DFT results

Formula; Space group; Case; expt.; Functional; Remark; Result
B1 TaC; -; -; -; LDA; -; "density of states within about 0.2 eV of the Fermi level 0.314 states/eV per atom; mean Fermi velocity 9.545 10⁵ m/s"
Sr3CaSn2O8; Amm2; -; -; HSE06; -; volume 14.6 Å³/atom
La2ZrO5; Cmcm; -; -; HSE06; -; "calculated widest gap near the Fermi level 5.129 eV; calculated gap between filled and empty levels 5.129 eV"
CuZrP2(100) surface; P4/nmm; 3.6 Å thick film; -; HSE06; -; work function 4.40 eV
Ba2CaUO6; P21/c; -; a = 6.162, b = 6.118 Å (powder, 298 K, synchrotron X-ray and neutron Rietveld refinement in P21/n, on the paper's own axes); HSE06; -; "lattice constant a 6.144 Å; lattice constant b 6.130 Å; lattice constant c 10.60 Å; density 6.613 g/cm³; mean distance to the nearest neighbour 2.219 Å; β of the conventional cell 125.3 °"
Tl2MnCl2Br4(101) surface; I4/mmm; 17.1 Å thick film; -; HSE06; -; electron affinity 6.06 eV
ScZrGe; P4/nmm; (001) surface, 15.0 Å film; -; r²SCAN; -; "mean distance to the nearest neighbour 2.866 Å; distance between the film's outermost nuclei 12.62 Å; shortest distance between two atoms 2.812 Å"
TaNb2Mo5; I4/mmm; -; -; r²SCAN; -; energy of formation -0.13 eV/atom
MgPd9Cu2; P4/mmm; Ag substituting for Cu, 1 in 8; -; r²SCAN; -; density of states within about 0.4 eV of the Fermi level 0.847 states/eV per atom
SrRh4Si3; P4/mmm; neutral point defect Si_i, relative to the pure elements, supercell of 32 atoms; -; PET-OMat-S (machine-learned potential); -; defect formation energy -0.82 eV
In3P2Sb; Cmc21; -; In3P2Sb (alloy, F-43m): highest zone-centre phonon 295 cm⁻¹ (film, room-temperature Raman scattering); PET-OMAD-S (machine-learned potential); without LO-TO splitting; top optical phonon 317 cm-1
PtAu3; Pmmm; (110) surface, 7.0 Å film; -; TM; doubtful: it includes the strain energy of another functional's geometry; surface energy 1.42 J/m2